{"compound": "La3Ag3Si2Ge", "space_group": "P-6", "system": "-1% biaxial strain in the (0001) plane", "method": "DFT-r2SCAN", "unit cell dimension a [Å]": 7.312, "lattice parameter c [Å]": 4.431, "theoretical density [g cm⁻³]": 7.035, "avg. NN distance r_NN [Å]": 2.889, "min. Si–1NN distance [Å]": 2.795, "first-shell Si bond distance (max.) [Å]": 3.120}
{"compound": "MgZnSe2", "space_group": "P3m1", "system": "+0.8% biaxial strain in the (0001) plane", "method": "DFT-PBEsol", "unit cell dimension a [Å]": 4.118, "lattice parameter c [Å]": 6.671, "theoretical density [g cm⁻³]": 4.196, "avg. NN distance r_NN [Å]": 2.481, "min. Mg–1NN distance [Å]": 2.536, "first-shell Mg bond distance (max.) [Å]": 2.585}
{"compound": "Zr10CrSb5", "space_group": "I422", "method": "DFT-PBEsol", "unit cell dimension a [Å]": 11.07, "lattice parameter c [Å]": 5.488, "theoretical density [g cm⁻³]": 7.768, "avg. NN distance r_NN [Å]": 2.827, "min. Sb–1NN distance [Å]": 2.744, "first-shell Sb bond distance (max.) [Å]": 3.264}
{"compound": "BiSbSe2Te", "space_group": "C2/m", "system": "-1% uniaxial strain along [001]", "method": "PBE+D3(BJ)", "unit cell dimension a [Å]": 19.45, "unit-cell edge length b [Å]": 4.179, "lattice parameter c [Å]": 7.162, "theoretical density [g cm⁻³]": 7.089, "avg. NN distance r_NN [Å]": 2.883, "min. Te–1NN distance [Å]": 3.162}
{"compound": "BaCu3Ga4", "space_group": "P4/mmm", "system": "+1.5% biaxial strain in the (001) plane", "method": "DFT-PBE", "unit cell dimension a [Å]": 4.398, "lattice parameter c [Å]": 8.146, "theoretical density [g cm⁻³]": 6.395, "avg. NN distance r_NN [Å]": 2.687, "min. Ga–1NN distance [Å]": 2.586, "first-shell Ga bond distance (max.) [Å]": 3.110}
{"compound": "chalcopyrite silver indium selenide", "system": "-2% biaxial strain in the (001) plane", "method": "DFT-PBEsol", "unit cell dimension a [Å]": 5.940, "lattice parameter c [Å]": 12.23, "theoretical density [g cm⁻³]": 5.856, "avg. NN distance r_NN [Å]": 2.595, "min. Ag–1NN distance [Å]": 2.593, "first-shell Ag bond distance (max.) [Å]": 2.593, "expt.": "unstrained AgInSe2 (chalcopyrite, I-42d): density 5.8 g/cm³; unstrained AgInSe2 (I-42d): a = 6.092, c = 11.64 Å (diffraction)"}
{"compound": "Y3Pd4", "space_group": "R-3", "method": "DFT-r2SCAN", "unit cell dimension a [Å]": 13.21, "lattice parameter c [Å]": 5.734, "theoretical density [g cm⁻³]": 7.963, "avg. NN distance r_NN [Å]": 2.852, "min. Y–1NN distance [Å]": 2.849, "first-shell Y bond distance (max.) [Å]": 3.477}
{"compound": "Nb2WCN2", "space_group": "Amm2", "method": "DFT-PBE", "unit cell dimension a [Å]": 2.868, "unit-cell edge length b [Å]": 8.862, "lattice parameter c [Å]": 5.115, "theoretical density [g cm⁻³]": 10.47, "avg. NN distance r_NN [Å]": 2.210}
{"compound": "fergusonite lanthanum niobate", "space_group": "C2/c", "system": "+1.5% biaxial strain in the (001) plane", "method": "DFT-PBEsol", "unit cell dimension a [Å]": 7.350, "unit-cell edge length b [Å]": 11.58, "lattice parameter c [Å]": 5.185, "theoretical density [g cm⁻³]": 5.943, "avg. NN distance r_NN [Å]": 1.972, "min. O–1NN distance [Å]": 1.855, "expt.": "LaNbO4 (monoclinic fergusonite, C2/c): a = 5.558, b = 11.529, c = 5.201 Å (300 K, I2/a setting, powder XRD, on the paper's own axes); unstrained LaNbO4 (monoclinic, C2/c): density 5.906 g/cm³ (powder, X-ray density, XRD unit cell)"}
{"compound": "Ga4AsSb3", "space_group": "Amm2", "method": "DFT-PBEsol", "unit cell dimension a [Å]": 4.245, "unit-cell edge length b [Å]": 8.491, "lattice parameter c [Å]": 12.01, "theoretical density [g cm⁻³]": 5.519, "avg. NN distance r_NN [Å]": 2.555}
{"compound": "Sr2TiCoO6", "space_group": "P4/mmm", "system": "+4.5% uniaxial strain along [001]", "method": "DFT-PBEsol", "unit cell dimension a [Å]": 5.315, "lattice parameter c [Å]": 4.031, "theoretical density [g cm⁻³]": 5.512, "avg. NN distance r_NN [Å]": 2.047, "min. Sr–1NN distance [Å]": 2.658, "first-shell Sr bond distance (max.) [Å]": 2.756}
{"compound": "GeSi5N8", "space_group": "Pm", "system": "+1.6% biaxial strain in the (001) plane", "method": "DFT-PBEsol", "unit cell dimension a [Å]": 7.801, "unit-cell edge length b [Å]": 2.986, "lattice parameter c [Å]": 7.662, "theoretical density [g cm⁻³]": 3.510, "avg. NN distance r_NN [Å]": 1.748, "min. Si–1NN distance [Å]": 1.721}
{"compound": "SrVSb2", "space_group": "I4/mmm", "system": "-0.5% biaxial strain in the (110) plane", "method": "DFT-PBEsol", "unit cell dimension a [Å]": 4.186, "lattice parameter c [Å]": 23.58, "theoretical density [g cm⁻³]": 6.143, "avg. NN distance r_NN [Å]": 2.914, "min. Sb–1NN distance [Å]": 2.713, "first-shell Sb bond distance (max.) [Å]": 2.973}
{"compound": "Hf3V2S2Se8", "space_group": "P3m1", "system": "+1.6% uniaxial strain along [1-100]", "method": "PBE+D3(BJ)", "unit cell dimension a [Å]": 3.607, "lattice parameter c [Å]": 29.23, "theoretical density [g cm⁻³]": 6.789, "avg. NN distance r_NN [Å]": 2.563, "min. V–1NN distance [Å]": 2.400, "first-shell V bond distance (max.) [Å]": 2.567}
{"compound": "LuAlO3 (LuAP)", "space_group": "C2/m", "system": "at 2 GPa", "method": "DFT-PBE", "unit cell dimension a [Å]": 11.27, "unit-cell edge length b [Å]": 3.125, "lattice parameter c [Å]": 6.769, "theoretical density [g cm⁻³]": 7.191, "avg. NN distance r_NN [Å]": 1.958, "min. O–1NN distance [Å]": 1.784, "expt.": "LuAlO3 (perovskite, Pnma) at ambient pressure: density 8.34 g/cm³ (single crystal)"}
{"compound": "Ba4AuVO6", "space_group": "Cmcm", "method": "PBE+U", "unit cell dimension a [Å]": 12.86, "unit-cell edge length b [Å]": 6.065, "lattice parameter c [Å]": 12.12}